Relaxed structures from a DFT study of cubic BN (F-43m) with C on 3.12% of the B sites (2.7×10²¹ cm⁻³); periodic array of neutral dopants, at the undoped r2SCAN lattice

They can include metastable forms, forms that only their symmetry keeps from distorting, and reference structures, such as a clean host or a free molecule. Many lattices were held, and may come from another functional.

A doped cell (31 B, 1 C and 32 N atoms), relaxed in r2SCAN on the undoped crystal's lattice:
64
Lattice="7.2194 0 0 0 7.2194 0 0 0 7.2194" pbc="T T T"
C 0 0 0
B 3.61 0 0
B 5.409 1.81 0.019
B 0 3.61 0
B 3.61 3.61 0
B 1.81 5.409 0.019
N 0.872 0.872 0.872
N 4.512 0.903 0.903
N 2.701 2.701 0.901
N 6.316 2.708 0.903
N 0.903 4.512 0.903
N 4.519 4.519 0.901
N 2.708 6.316 0.903
N 6.347 6.347 0.872
B 5.409 0.019 1.81
B 3.607 1.806 1.806
B 7.2 1.81 1.81
B 1.806 3.607 1.806
B 5.413 3.612 1.806
B 0.019 5.409 1.81
B 3.612 5.413 1.806
B 1.81 7.2 1.81
N 2.701 0.901 2.701
N 6.316 0.903 2.708
N 0.901 2.701 2.701
N 4.512 2.708 2.708
N 2.708 4.512 2.708
N 6.318 4.519 2.701
N 0.903 6.316 2.708
N 4.519 6.318 2.701
B 0 0 3.61
B 3.61 0 3.61
B 1.806 1.806 3.607
B 5.413 1.806 3.612
B 0 3.61 3.61
B 3.61 3.61 3.61
B 1.806 5.413 3.612
B 5.413 5.413 3.607
N 0.903 0.903 4.512
N 4.519 0.901 4.519
N 2.708 2.708 4.512
N 6.318 2.701 4.519
N 0.901 4.519 4.519
N 4.512 4.512 4.512
N 2.701 6.318 4.519
N 6.316 6.316 4.512
B 1.81 0.019 5.409
B 0.019 1.81 5.409
B 3.612 1.806 5.413
B 1.806 3.612 5.413
B 5.413 3.607 5.413
B 3.607 5.413 5.413
B 7.2 5.409 5.409
B 5.409 7.2 5.409
N 2.708 0.903 6.316
N 6.347 0.872 6.347
N 0.903 2.708 6.316
N 4.519 2.701 6.318
N 2.701 4.519 6.318
N 6.316 4.512 6.316
N 0.872 6.347 6.347
N 4.512 6.316 6.316
B 1.81 1.81 7.2
B 5.409 5.409 7.2

A doped cell (31 B, 1 C and 32 N atoms, net moment 1 μB), relaxed in r2SCAN on the undoped crystal's lattice:
64
Lattice="7.2194 0 0 0 7.2194 0 0 0 7.2194" pbc="T T T"
B 5.42 1.802 0.013
B 3.607 3.61 0.005
B 1.798 5.424 0.014
B 5.411 5.414 0.04
N 0.911 0.914 0.844
N 4.517 0.896 0.899
N 2.707 2.711 0.896
N 6.315 2.707 0.9
N 0.893 4.52 0.899
N 4.486 4.489 0.907
N 2.704 6.319 0.9
N 6.213 6.216 1.003
B 3.611 1.8 1.799
B 7.202 1.801 1.795
B 1.797 3.614 1.799
B 5.404 3.605 1.812
B 3.601 5.407 1.812
B 7.176 5.414 1.805
B 1.799 7.205 1.795
B 5.411 7.179 1.805
N 2.699 0.903 2.693
N 6.317 0.896 2.698
N 0.899 2.703 2.693
N 4.507 2.699 2.708
N 2.696 4.51 2.709
N 6.308 4.489 2.729
N 0.893 6.32 2.698
N 4.486 6.312 2.729
B 0.001 0.004 3.596
B 1.806 1.809 3.594
B 5.417 1.8 3.604
B 3.605 3.609 3.61
B 7.21 3.61 3.608
B 1.797 5.42 3.604
B 5.404 5.407 3.614
B 3.607 7.214 3.609
N 0.909 0.913 4.494
N 4.523 0.903 4.516
N 2.708 2.712 4.507
N 6.319 2.711 4.508
N 0.899 4.526 4.516
N 4.507 4.51 4.52
N 2.708 6.322 4.508
N 6.315 6.319 4.511
B 1.829 0.021 5.386
B 0.017 1.832 5.386
B 3.621 1.809 5.409
B 1.806 3.624 5.409
B 5.417 3.615 5.419
B 3.611 5.42 5.419
B 7.202 5.424 5.417
B 5.42 7.205 5.417
N 2.721 0.913 6.306
N 6.372 0.914 6.305
N 0.909 2.724 6.305
N 4.523 2.703 6.316
N 2.699 4.526 6.316
N 6.317 4.52 6.323
N 4.517 6.32 6.322
N 0.911 6.375 6.305
C 0.175 0.178 7.041
B 3.619 0.004 7.215
B 1.829 1.832 7.198
B 0.001 3.622 7.215
